Calculated properties

[r2SCAN meta-GGA] AlGaB2As4 [Cm]: volume = 17.9 Å³ per atom
[GGA-PBEsol] vanadium diantimonide [I4/mcm]: volume = 19.5 Å³ per atom [measured: volume = 20.18 Å³/atom (293 K, diffraction)]
[M06-SX] B2Al2PAs3 [Cm]: volume = 17.3 Å³ per atom
[r2SCAN+D3(BJ)] epsilon-InSe [P-6m2]: volume = 29.6 Å³ per atom